Task: estimate the PBE result for CoC$_2$N$_2$S$_2$ [C2/m].
Answer: largest spin moment on one atom 0.815 μB
Measurements on it find an ordered moment of 3.018 μB (for Co, 1.5 K, powder neutron diffraction).

Q: What does PBEsol give for the (11-20) surface of CdZn3O4 [P3m1] (8.2 Å film)?
A: The ionization potential is 5.9 eV.